Compound	Symmetry	Case	Functional	Remark	Result	measured
Nb₂MnRu₃	No. 123	-	r2SCAN	not the ground state	near-Fermi-level density of states (DOS, window half-width ≈ 0.2 eV) 0.449 states/eV per atom; spin polarisation near the Fermi level 8.45 %; maximum atom-resolved spin moment 3.953 μ_B	-
C₃₀H₁₅IN₉	No. 1	at 2 GPa	vdW-DF2	doubtful: the cell isn't fully relaxed	atomic volume 11 Å³ per atom	C30H15IN9 (P1) at ambient pressure: volume = 12.48 Å³/atom (293 K, diffraction)
AuAg₄NiSn₂	No. 38	-	PBEsol	-	calculated density 11.12 g/cm3; average nearest-neighbor distance ⟨d_NN⟩ 2.792 Å; length of lattice vector a 4.638 Å; lattice parameter b 5.704 Å; c-axis lattice parameter 10.44 Å; avg. NN distance at the Ag site (12 neighbors) 2.906 Å	-
Ba₂Mo₂CO₅	No. 123	-	r2SCAN	-	atomic volume 13 Å³ per atom	-
Au5Zn	P-62m	-0.5% uniaxial strain along [0001]	PBEsol	-	atomic volume 17 Å³ per atom	-
Mn2PdAl3	P4/mmm	spins ferromagnetic	PBEsol	-	calculated band gap 0.0 eV	-
SnSi₃O₈	No. 71	-2.25% uniaxial strain along [100], other dimensions held	HSE06@PBE	-	calculated direct band gap 6.139 eV	-
MoCo₃	No. 187	-	HSE06	doubtful: the run may have ended in a false, metastable or unconverged electronic or spin state	near-Fermi-level density of states (DOS, window half-width ≈ 0.2 eV) 0.379 states/eV per atom; spin polarisation near the Fermi level -6.83 %	-